Computed values

| crystal | symmetry | case | measured | theory | result |
|---|---|---|---|---|---|
| trigonal CoAuPd$_{4}$Sn$_{6}$ | No. 164 | - | - | r2SCAN meta-GGA | enthalpy of formation -0.32 eV/atom |
| monoclinic Nb$_{2}$InO$_{6}$ | No. 12 | external pressure of 16 GPa | - | r2SCAN meta-GGA | volume 11.8 Å³/atom |
| NbSe$_{2}$Cl$_{2}$ | - | free-standing 2D crystal, +2% in-plane uniaxial strain perpendicular to the shortest lattice vector | - | GLLB-SC | calculated min. direct gap 2.110 eV |
| hexagonal Ti$_{2}$AlN | No. 194 | ε$_{biax}$ = -1.5% in the (11-20) plane | - | BLYP | average DOS within approximately ±0.2 eV of the Fermi level 0.464 states/eV per atom |
| hexagonal SrNbO$_{3}$ | No. 186 | external pressure of 15 GPa | SrNbO3 (Pnma) at ambient pressure: volume = 13.07 Å³/atom (diffraction) | r2SCAN meta-GGA | volume 12.6 Å³/atom |
| MgNi2O3 | C2/m | - | - | rigid-ion Morse (force field) | G$_{VRH}$ 110.6 GPa; E$_{Hill}$ 276.6 GPa; highest zone-center phonon frequency of the computed cell 711.5 cm⁻¹; total energy with respect to the Immm-ordered phase -0.116 meV/atom; ν$_{VRH}$ 0.250; polycrystalline longitudinal sound velocity 7.669 km s⁻¹ |
| orthorhombic Ag$_{4}$In$_{3}$Sb | No. 65 | - | - | PET-OMat-S (machine-learned potential) | volume 23.7 Å³/atom |
| MgTiRh4Zn2 | P4/mmm | P4/mmm order with 33% unlike pairs | - | PET-OMat-S (machine-learned potential) | volume 14.3 Å³/atom |
| tetragonal CuIn$_{2}$BiSe$_{2}$ | No. 119 | - | - | DFT (PBEsol) | C$_{44}$ 17.36 GPa; ν$_{VRH}$ 0.366; polycrystalline longitudinal sound velocity 3.285 km s⁻¹; polycrystalline shear wave velocity 1.509 km s⁻¹; elastic Debye temperature θ$_{D}$ 166.2 K |
| orthorhombic RhNiAgRu$_{3}$ | No. 38 | - | - | DFT (PBEsol) | average DOS within approximately ±0.2 eV of the Fermi level 1.527 states/eV per atom |
| C6H10N4O | P-1 | - | - | DD-RSH-CAM | calculated min. direct gap 7.589 eV |
| triclinic C$_{2}$H$_{8}$Cl$_{2}$N$_{4}$S$_{2}$Zn | No. 2 | - | - | HSE06+D3 | volume 13.5 Å³/atom |
| trigonal W$_{2}$S$_{2}$SeTe | No. 156 | - | - | r2SCAN+D3(BJ) | volume 20.2 Å³/atom |
| Hf2Sn3S4Se6 | P3m1 | +1.5% biaxial strain in the (0001) plane | - | rev-vdW-DF2 | conduction-band effective mass 0.58 mₑ |
| hexagonal Y$_{3}$IrAl$_{3}$SnGe | No. 174 | +1.5% strain applied along the [11-20] axis | - | r2SCAN+SOC | average DOS within approximately ±0.2 eV of the Fermi level 0.260 states/eV per atom |
| rock salt scandium nitride | - | - | band gap = 0.9 eV | HSE12 | calculated bandgap 1.22 eV |